DFT results

1. InSc<sub>3</sub>Cu<sub>3</sub>Ba<sub>3</sub>O<sub>12</sub> (I222, No. 23): HSE theoretical band gap 3.03 eV
2. Li4Mn3HfS8 (R-3m): r²SCAN theoretical band gap 0.00 eV
3. sodium cobalt oxide Na<sub>7</sub>Co<sub>2</sub>O<sub>6</sub> (Cc, No. 9): HSE theoretical band gap 2.18 eV
4. GeSiCl (P-3m1, No. 164): HSE theoretical band gap 1.78 eV
5. HfGe (Fm-3m): HSE theoretical band gap 0.00 eV [measured: HfGe (Pnma): band gap = 0 eV (metallic, no gap)]
6. RbGaSn2F8 (P-1): HSE theoretical band gap 4.39 eV
7. magnesium protactinium neptunium oxide Mg<sub>2</sub>PaNpO<sub>8</sub> (Cmmm, No. 65): HSE theoretical band gap 2.24 eV
8. rubidium sodium silver fluoride Rb<sub>2</sub>NaAgF<sub>6</sub> (Fm-3m, No. 225): HSE theoretical band gap 2.84 eV
9. rubidium aluminum phosphide Rb<sub>3</sub>Al<sub>2</sub>P<sub>3</sub> (P2<sub>1</sub>/m, No. 11): HSE theoretical band gap 2.36 eV
10. Zr<sub>3</sub>PN<sub>6</sub> (Cmc2<sub>1</sub>, No. 36): HSE theoretical band gap 0.00 eV
11. C18H20N4NiO6 (P-1): HSE theoretical band gap 4.49 eV
12. Pb<sub>5</sub>P<sub>3</sub>O<sub>12</sub>I (P6<sub>3</sub>/m, No. 176): r²SCAN theoretical band gap 2.65 eV
13. Rh4Ge3P (Pm): r²SCAN theoretical band gap 0.00 eV
14. SrRbPSe<sub>4</sub> (P2<sub>1</sub>/m, No. 11): r2SCAN+rVV10 theoretical band gap 1.90 eV
15. AmMnTeO<sub>6</sub> (C2/c, No. 15): r2SCAN+U theoretical band gap 0.51 eV
16. intermetallic Cu<sub>5</sub>ZnAl<sub>2</sub> (P4/mmm, No. 123): r²SCAN theoretical band gap 0.00 eV